Y5Sn3 (P63/mcm): theory against experiment

Lattice constant a. Calculations give 9.005 Å with rVV10, 8.957 Å with DFT (r2SCAN), 9.052 Å with RPBE, 8.812 Å with HSE06+D3, 8.869 Å with HSEsol, 8.866 Å with DFT (PBEsol), 8.78 Å with DFT (LDA), 8.936 Å with r2SCAN+D4, 9.117 Å with vdW-DF2, 8.941 Å with hybrid DFT (HSE06), 8.904 Å with optB86b-vdW, 8.935 Å with PBE0, 8.971 Å with DFT (PBE) and 8.947 Å with r2SCANh. Measurements give 8.902 Å (diffraction).